Calculated properties

Calculations on Fe2IrRh3Pt3 in Cm (+1% biaxial strain in the (010) plane) with GGA-PBEsol (remark: not the ground state) yield a volume of 13.8 Å³/atom. With r2SCAN+D3(BJ), we obtain for Hf3S4Te2 in P3m1 a volume of 24.8 Å³/atom. With EAM (force field), we obtain for Ti2MoNi in P4/mmm a volume of 15.5 Å³/atom. As measured, C14H6Mn2O6 (P-1) at ambient pressure has a volume of 12.14 Å³/atom (150 K, diffraction). Calculations on C14H6Mn2O6 in P-1 (at 1.5 gigapascals) with r2SCAN+D3(BJ) yield a volume of 10.6 Å³/atom. Calculations on Ag2InF5 in Cmcm (-1% (010) biaxial strain) with GGA-PBEsol yield a volume of 16.9 Å³/atom. Experimentally, SnTe (Fm-3m) has a volume of 31.45 Å³/atom (diffraction). With PET-MAD-S 1.6 (machine-learned potential), we obtain for SnTe in Pm-3m a volume of 29.3 Å³/atom. With r2SCAN meta-GGA, we obtain for B5P2AsSb2 in R3m (R3m order with 0% unlike pairs) a volume of 14.6 Å³/atom. When TiO (Fm-3m) is measured, the volume is 9.89 Å³/atom (diffraction). Calculations on TiO in P-62m with PET-OMat-S (machine-learned potential) yield a volume of 10.5 Å³/atom. Calculations on ordered AsSbS1.5Te1.5 in P2/m with r2SCAN+D3(BJ) yield a volume of 26.0 Å³/atom. Calculations on InNbP2O8 in C2/m (at 6 gigapascals) with GGA-PBEsol yield a volume of 12.9 Å³/atom. With r2SCAN meta-GGA, we obtain for Pb2Hg2SeTe3 in Pmm2 a volume of 30.4 Å³/atom. Calculations on TaIr3Al2 in P4/mmm (at 5 gigapascals) with PET-OMAD-S (machine-learned potential) yield a volume of 13.8 Å³/atom. With HSE06 hybrid DFT, we obtain for Sc2PBi in P63/mmc a volume of 22.5 Å³/atom. In the lab, unstrained Rh (Fm-3m) shows a volume of 13.75 Å³/atom (diffraction). Calculations on Rh (-1.2% [111] uniaxial strain) with MEAM (force field) yield a volume of 13.6 Å³/atom. Calculations on ordered SrIn0.75Al0.25 in Pmm2 with BEEF-vdW yield a volume of 35.5 Å³/atom. Calculations on BaLa2SnO6 in R-3 with GGA-PBEsol yield a volume of 16.8 Å³/atom. Calculations on PbSn4Se5 in R-3m with GGA-PBEsol yield a volume of 26.7 Å³/atom. With r2SCAN+D3(BJ), we obtain for C4H6O2 in P21/c a volume of 8.9 Å³/atom. With TM, we obtain for KHfCl3 in P63/mmc a volume of 24.9 Å³/atom. With r2SCAN meta-GGA, we obtain for Ba3Mg6Pt3Ag2Au in Fmm2 a volume of 24.3 Å³/atom. With GGA-PBEsol, we obtain for ordered NaMg0.5Hg0.5F3 in R3 a volume of 13.7 Å³/atom. Calculations on ordered Hf0.125Zr0.875 in Immm with GGA-PBEsol yield a volume of 22.2 Å³/atom. With DFT-LDA, we obtain for ordered Mg0.5Hg0.5S in Cm (-2% (001) biaxial strain) a volume of 23.2 Å³/atom. With PET-MAD-S 1.6 (machine-learned potential), we obtain for TiMo3Si8 in Pm a volume of 14.2 Å³/atom.